| Compound | Symmetry | Case | Method | Volume [Å^3/atom] | experiment |
|---|---|---|---|---|---|
| TiMo3 | R-3m, rhombohedral | - | GGA-PBEsol | 15.3 | - |
| ordered Si1.5Ge0.5C | I-4m2, tetragonal | - | PET-OMAD-S (machine-learned potential) | 13.2 | - |
| La5Bi3 | P6_3/mcm, hexagonal | - | GGA-PBE | 34.6 | - |
| KFe2As2 | I4/mmm, tetragonal | - | MACE-MPA-0 (machine-learned potential) | 20.0 | - |
| rocksalt SnTe | - | - | rev-vdW-DF2 | 33.8 | volume = 31.55 Å³/atom (diffraction) |
| ordered In0.25Ga0.75N | P3m1, trigonal | - | r²SCAN | 12.4 | - |
| Sn3Hf3P5N3 | P-6 | - | r²SCAN | 23.4 | - |
| Ge3Bi2Te6 | R3m, rhombohedral | - | rev-vdW-DF2 | 30.7 | volume = 28.37 Å³/atom (diffraction) |
| Ga3AlP4 | P3m1 | -2% uniaxial strain along [0001] | MACE-MPA-0 (machine-learned potential) | 20.7 | - |
| cubic antiperovskite Ca3SnO | - | -0.75% equibiaxial strain in (001) | GGA-PBE | 22.4 | unstrained Ca3SnO (Pm-3m): volume = 22.59 Å³/atom (diffraction) |
| ordered Hg0.5Zn0.5O | P3m1, trigonal | - | SevenNet-0 (machine-learned potential) | 15.1 | - |
| MgSn2GeO4 | Cm, monoclinic | at 1 gigapascals | rev-vdW-DF2 | 14.9 | - |